DFT results

## ZnCuNi2 (I-4m2, tetragonal)
r2SCAN results
net spin moment: 0.00 μB per atom

## stibnite Sb2S3 (Pnma, orthorhombic)
a Pourbaix diagram (r2SCAN+D4, with tabulated energies of ions and oxides) results
maximum percentage of non-O, non-H atoms lost to dissolution or gas evolution at pH 1 from −0.7 to 0.7 V: 100 %
volume of O-bearing solid corrosion products normalised to the parent volume where the parent is least stable in the −0.7 to 0.7 V window at pH 1: 0.6
highest energy above the Pourbaix hull at pH 1 for potentials from −0.7 to 0.7 V: 2.12 eV per atom

## CeNa2Cl6 (R-3, rhombohedral)
HSE06 results
calculated lowest direct bandgap: 3.30 eV

## VZnLiO4 (I2_12_12_1, orthorhombic)
r2SCAN results
formation enthalpy: -2.31 eV per atom